compound; symmetry; system; theory; remark; result; lab value
Ag₂Ba₂PAs; No. 187; -; SevenNet-0 (machine-learned potential); -; lowest optical phonon at the zone centre (negative if imaginary) 54.44 cm⁻¹; -
LaYO₃ (lanthanum yttriate); No. 156; +2.25% equibiaxial strain in (101̄0), other strain components zero; HSE06@PBE; -; computed smallest direct gap 6.016 eV; -
MgSnCd₂O₄; No. 99; -; PBE; -; volume 15.3 Å³ per atom; -
orthorhombic InS; Pnnm; -2.25% biaxial strain in the (001) plane; PET-MAD-S 1.6 (machine-learned potential); doubtful: it relaxed to a cell whose proportions differ from the given one's by over 8%; "energy relative to the unstrained cell 7.764 meV/atom; mean in-plane stress, positive in tension -2.336 GPa"; -
LiCrO₂ (lithium chromite); No. 12; -; LDA; -; mean distance from the Li site to its 6 nearest neighbours 2.056 Å; -
MoSiC₂; No. 186; -; PET-OMat-S (machine-learned potential); -; lowest optical phonon at the zone centre (negative if imaginary) 71.84 cm⁻¹; -
MoW₅; No. 65; -1% uniaxial deformation along [100]; PBE; -; "lattice constant a 3.148 Å; lattice constant b 4.525 Å; lattice constant c 13.49 Å; density 17.54 g/cm³; mean distance to the nearest neighbour 2.743 Å; shortest distance from Mo to its first shell of neighbours 2.738 Å"; -
AlGa₂Sb₃; No. 44; +2% uniaxial deformation along [100]; PBE; -; volume 30.4 Å³ per atom; -
half-Heusler SnAuMg; -; +1.2% uniaxial deformation along [110]; PET-OMAD-S (machine-learned potential); -; "energy relative to the unstrained cell 0.825 meV/atom; uniaxial stress, positive in tension 1.009 GPa"; -
In2S3; R-3; -; r2SCAN; without LO-TO splitting; highest zone-center phonon frequency 334 cm⁻¹; In2S3 (beta, I41/amd): highest zone-centre phonon 368 cm⁻¹ (300 K, Raman)
PbMg2I6; R3m; -2.4% uniaxial strain along [0001]; PET-MAD-S 1.6+D3(BJ) (machine-learned potential); -; "energy relative to the unstrained cell 1.303 meV/atom; uniaxial stress, positive in tension -0.498 GPa"; -
MoVP₂; No. 156; -; PET-OMat-S (machine-learned potential); -; lowest optical phonon at the zone centre (negative if imaginary) 130.2 cm⁻¹; -
Pt₂GeSi; No. 26; -; MACE-MPA-0 (machine-learned potential); -; "shear modulus (Hill average) 52.46 GPa; Young's modulus (Hill average) 142.4 GPa; Poisson's ratio (Hill average) 0.357; longitudinal speed of sound in a polycrystal 4.304 km/s; transverse speed of sound in a polycrystal 2.027 km/s; elastic Debye temperature 269.8 K"; -
Sb₂Si₂O₇; No. 227; -; RPBE; doubtful: it includes the strain energy of another functional's geometry; formation energy -1.59 eV per atom; -
zinc-blende gallium monophosphide; -; -; PBEsol+D3(BJ); -; mean electron effective mass 0.31 electron masses; electron mass 0.254 m_e
Si₂C₃; No. 160; pressure: 1.5 GPa; rev-vdW-DF2; -; volume 9.7 Å³ per atom; -
HfMoNbN3; Imm2; -; PBEsol; doubtful: the average over energy may be far from the value at the Fermi level itself, and can even change the other way; density of states within about 0.2 eV of the Fermi level 0.330 states/eV per atom; -
SnZrSrBaO₆; No. 129; -; PBEsol; -; mean electron effective mass 0.31 electron masses; -
CaK₂C₂O₆; No. 166; biaxial ε_∥ = -1.5%, (0001) plane; PBE; -; static dielectric constant 7.0; -
Cu₃CoW₂Ti₂; No. 107; -; MACE-MPA-0 (machine-learned potential); -; lowest optical phonon at the zone centre (negative if imaginary) 15.59 cm⁻¹; -
Sn₂TiTe₆; No. 164; -; PBE+D3(BJ); -; density of states within about 0.2 eV of the Fermi level 0.567 states/eV per atom; -
NbCrTe₄; -; ultrathin sheet; HSE06; doubtful: this k-mesh is coarse for a metal; work function 4.87 eV; -
Cd₃Au; No. 221; -; PET-OMAD-S (machine-learned potential); -; "shear modulus (Hill average) 6.34 GPa; Young's modulus (Hill average) 18.51 GPa; elastic constant C11 89.95 GPa; elastic constant C12 69.29 GPa; elastic constant C44 4.52 GPa; Poisson's ratio (Hill average) 0.460"; -
MoTiHf₂N₄; No. 99; -; PET-OMAD-S (machine-learned potential); without LO-TO splitting; highest zone-center phonon frequency 629 cm⁻¹; -